Calculated properties

- rhombohedral Zr₃HfO₈ (R3̄m, no. 166): GW (G0W0@r2SCAN) theoretical energy gap 4.91 eV
- triclinic C₆H₁₀Cl₄N₄Pt (P1̄, no. 2), at a pressure of 1.5 GPa: M05 theoretical energy gap 5.15 eV
- orthorhombic NbLa₃O₇ (Cmcm, no. 63): HSE06 theoretical energy gap 4.47 eV; vs experimental value: NbLa3O7 (phase not stated): band gap = 3.9 eV (powder)
- orthorhombic W₂TaSiGe (Pmc2₁, no. 26), fixed TaNb₂SiGe cell: r²SCAN theoretical energy gap 0.00 eV
- orthorhombic MnRuLaSi₂ (F222, no. 22): PBEsol theoretical energy gap 0.00 eV
- cubic InCuNi₂ (Fm3̄m, no. 225): HSE06 theoretical energy gap 0.00 eV
- orthorhombic GaCd₂AgS₄ (Pmn2₁, no. 31): DD-RSH-CAM theoretical energy gap 2.63 eV; vs experimental value: optical gap = 2.15 eV (orthorhombic, 300 K)
- cubic inverse perovskite Ca₃SiO: SCAN theoretical energy gap 0.15 eV; vs experimental value: Ca3SiO (Pnma): band gap = 0.87 eV (powder, diffuse reflectance)